Simulation summary

Within PBEsol+SOC, zinc-blende ZnSe (F-43m) (at 1 GPa) is found to have a theoretical electronic band gap of 1.2 eV. Experimentally, ZnSe (F-43m) at ambient pressure has a band gap of 2.8 eV (0 K).
Within GW (G₀W₀@PBE), cubic BaF2 (Fm-3m) is found to have a theoretical electronic band gap of 9.6 eV. Experiment gives it a band gap of 10.5 eV.
Within vdW-DF2, Ga2PN (P-4m2, #115) is found to have a theoretical electronic band gap of 0.0 eV.
Within r2SCAN, nickeline (NiAs) (P63/mmc) (+2% biaxial strain in the (0001) plane, other dimensions held) is found to have a theoretical electronic band gap of 0.0 eV. When unstrained NiAs (niccolite, P63/mmc) is measured, the band gap is 0 eV (metallic, no gap).